First-principles data

When CSi2O6 (C2) is calculated with PBEsol, the E_form is -2.23 eV atom⁻¹.
We ran PET-OMat-S (machine-learned potential) on SiSn (P63mc) and found that its energy difference ΔE with respect to the Cm phase is 19.43 meV per atom.
When AlNbO4 (P-4m2) is calculated with PBE (remark: doubtful), the harmonic average of the effective mass of holes over crystal directions is 1.066 m0.
We ran HSE06 on GaAlPSb (Pmm2) (remark: doubtful: the step to a band edge, which was taken from another method's bands, may not hold here) and found that its theoretical energy gap is 1.00 eV.
We ran PET-OMAD-S (machine-learned potential) on La3Ag3Si2Ge (P-6) ((0001) in-plane biaxial strain of +1%, no out-of-plane cell relaxation) and found that its E_strained − E_unstrained is 2.076 meV per atom and its average in-plane stress (σxx + σyy)/2 (tensile > 0) is 1.499 GPa.
We ran HSE06@PBE on W3MoO12 (Pmm2) (ε_biax = -1.6% in the (001) plane) and found that its theoretical energy gap is 1.98 eV.
We ran optB88-vdW on HfTiC2 (R-3m) and found that its electronic DOS in a window of about ±0.2 eV centered on the Fermi energy is 0.145 states/eV per atom.
When Mn3Ir (P6_3/mmc) is calculated with PET-OMAD-S (machine-learned potential), the volume is 11.2 Å³ per atom.
When L12 TiPd3 is calculated with PBE, the Fermi velocity averaged over the Fermi surface is 2.399 10⁵ m/s.
We ran HSE06@PBE on Zn2SnGeO6 (R3) (ε_biax = +3% in the (10-10) plane) and found that its theoretical minimum direct energy gap is 2.436 eV.
We ran LDA on CdZnS2 (P-4m2) (uniaxial [110] strain of +2%) and found that its harmonic average of the effective mass of holes over crystal directions is 0.299 m0, its E_strained − E_unstrained is 1.048 meV per atom and its σ (uniaxial, tension positive) is 0.875 GPa.
When Ta2WGe6 (C222) is calculated with r2SCAN (remark: doubtful: it includes the strain energy of another functional's geometry), the E_form is -0.07 eV atom⁻¹.
When Pt3Pd3GeSi2 (Amm2) is calculated with PBE, the electronic DOS in a window of about ±0.2 eV centered on the Fermi energy is 0.199 states/eV per atom.
When phenacite-type Ge3N4 (ε_biax = -2.4% in the (0001) plane) is calculated with HSE06@PBE, the theoretical energy gap is 3.94 eV.
We ran PET-OMat-S (machine-learned potential) on Mg14CuCoO16 (P4/mmm) and found that its volume is 9.7 Å³ per atom.
We ran r2SCAN on β-quartz SiO2 (uniaxial [1-100] strain of +4.5%) and found that its conduction-band effective mass is 0.52 m0. Experimentally, SiO2 (amorphous) has an electron mass of 0.5 m_e (film, tunnelling effective mass, thermally grown thin oxide, Fowler-Nordheim tunnelling).
When Fe2SeTe (P-3m1) is calculated with PW91, the E_form is 0.09 eV atom⁻¹.
When BaBe2FeO4 (P-62c) is calculated with PBE+U, the volume is 12.5 Å³ per atom.
We ran PW91 on wurtzite GaAs (P63mc) and found that its volume is 23.7 Å³ per atom. When GaAs (F-43m) is measured, the volume is 22.59 Å³/atom (diffraction).
We ran MACE-MPA-0 (machine-learned potential) on PtPd2 (I4/mmm) and found that its minimum optical phonon frequency ω_min at the Γ point (imaginary modes negative) is 104.3 1/cm.
We ran PBE on MgCdZnTe3 (P3m1) and found that its elastic stiffness constant C13 is 23.68 GPa, its elastic stiffness constant C33 is 67.54 GPa, its elastic stiffness constant C44 is 12.75 GPa, its Poisson's ratio (Voigt–Reuss–Hill average) is 0.322, its speed of sound (longitudinal, polycrystalline) is 3.421 km s⁻¹ and its polycrystalline transverse sound velocity is 1.752 km s⁻¹.
We ran revPBE on TaAl (P4/mmm) (+2% uniaxial strain along [001]) (remark: doubtful) and found that its electronic DOS in a window of about ±0.2 eV centered on the Fermi energy is 0.357 states/eV per atom.
When Zn5S3Se2 (R3m) (ε_biax = +1.5% in the (10-10) plane) is calculated with Stillinger-Weber (force field), the E_strained − E_unstrained is 3.557 meV per atom and the average in-plane stress (σxx + σyy)/2 (tensile > 0) is 1.775 GPa.
When MoReSe4 (P-6m2) is calculated with rev-vdW-DF2, the E_form is -0.38 eV atom⁻¹.
When CaBe2CS (P3m1) is calculated with PBEsol+D3(BJ) (remark: doubtful), the minimum optical phonon frequency ω_min at the Γ point (imaginary modes negative) is 194.3 1/cm.
We ran PBEsol on RuIrGeSi (P4mm) (ε_biax = +0.5% in the (001) plane) and found that its lattice constant a is 2.914 Å, its cell parameter along the c axis is 6.333 Å, its density ρ is 12.17 g/cm³, its avg. NN distance rNN is 2.541 Å, its shortest bond length from Ru to its first coordination sphere is 2.491 Å and its maximum distance from Ru to its first-shell neighbors is 2.914 Å.
When NbReSSe3 (P3m1) is calculated with rev-vdW-DF2, the E_form is -0.56 eV atom⁻¹.
We ran GLLB-SC on GeSi5N8 (I-4) (+2% biaxial strain in the (110) plane) (remark: doubtful) and found that its harmonic average of the effective mass of holes over crystal directions is 1.481 m0.
When Sc2GeSiO7 (C2/m) (C2/m chemical order, 100% hetero-pairs) is calculated with SevenNet-0+D3(BJ) (machine-learned potential), the volume is 12.1 Å³ per atom.
We ran MACE-MPA-0 (machine-learned potential) on MnFe2Ru2Ni7 (Pmmm) and found that its bulk modulus B is 207 GPa.
We ran MACE-MPA-0 (machine-learned potential) on SrAg2O2 (I4_1/amd) (remark: doubtful: the cell is unstable against strain in DFT) and found that its elastic stiffness constant C11 is 76.76 GPa, its elastic stiffness constant C12 is 31.12 GPa, its elastic stiffness constant C13 is 55.63 GPa, its elastic stiffness constant C33 is 175.2 GPa and its elastic stiffness constant C44 is -43.42 GPa.
We ran r2SCAN on monoclinic Ga2O3 (ε_biax = +3% in the (001) plane) and found that its theoretical energy gap is 2.13 eV. Measurements on unstrained Ga2O3 (β, C2/m) find a band gap of 4.85 eV.